With r2SCAN+D3(BJ)-ATM, we obtain for a neutral vacant mercury site (site 1 of 2) in MgHg2Zn5S8 [P3m1] (48-atom cell, from the pure elements) a defect formation enthalpy ΔH_f of 2.40 eV.

With EV93, we obtain for the (11-20) surface of YScCS [R3m] (8.9 Å film) a VBM depth below vacuum of 2.91 eV.

Calculations on a nickel-for-platinum substitution (site 5 of 6) in Pt6Pd4Si5 [C2] (1 in 12) with BEEF-vdW yield an average DOS within approximately ±0.4 eV of the Fermi level of 0.371 states/eV per atom.

Calculations on caesium lithium molybdate [P63] with DFT (LDA) yield a calculated band gap E_g of 4.63 eV. As measured, CsLiMoO4 (F-43m) has an optical gap of 4.2 eV (single crystal, optical absorption edge).

With r2SCAN+SOC, we obtain for PdPt3Cu4 [Im-3m] a ΔH_mix relative to PdCu (Pm-3m) and PtCu (Pm-3m) of -11.34 meV per atom.

Calculations on the (001) Ca2PN3 surface [Cmce] (11.2 Å film) with DFT-r2SCAN yield an EA of 1.31 eV.

Calculations on the (100) CaAg2SiSe4 surface [I222] (3.5 Å film) with DFT-HSE06 yield a calculated smallest valence-to-conduction band gap at the same k-point of 2.843 eV.

With DFT-HSE06, we obtain for a neutral vacant selenium site (site 6 of 6) in Cd7Se6Te [R3m] (42-atom cell, from the pure elements) (remark: doubtful: it includes the strain energy of another functional's geometry) a defect formation enthalpy ΔH_f of 3.07 eV.

With HSEsol, we obtain for the (010) surface of AuZn5 [P21/m] (12.0 Å film) a work function φ of 4.03 eV.

Calculations on MoPt4 [C2/m] with DFT-PBEsol yield an average DOS within approximately ±0.4 eV of the Fermi level of 0.900 states/eV per atom.

Calculations on a silver-for-copper substitution in NaTl3Cu4Te2O12 [C2/m] (1 in 8) with DFT-r2SCAN (remark: not the ground state; doubtful: the cells may be in different spin or electronic states, so their differences needn't come from the stated change) yield a total spin magnetic moment of the cell of 6 μ_B.

Calculations on Cr3Si-type V3Ni with SevenNet-0 (machine-learned potential) yield an arithmetic mean of the Voigt and Reuss shear moduli of 42.00 GPa, a modulus of elasticity (Hill average) of 115.8 GPa, an elastic stiffness c11 of 212.1 GPa, an elastic stiffness c12 of 131.9 GPa, an elastic stiffness c44 of 43.33 GPa and a polycrystalline Poisson's ratio ν (Hill average) of 0.378.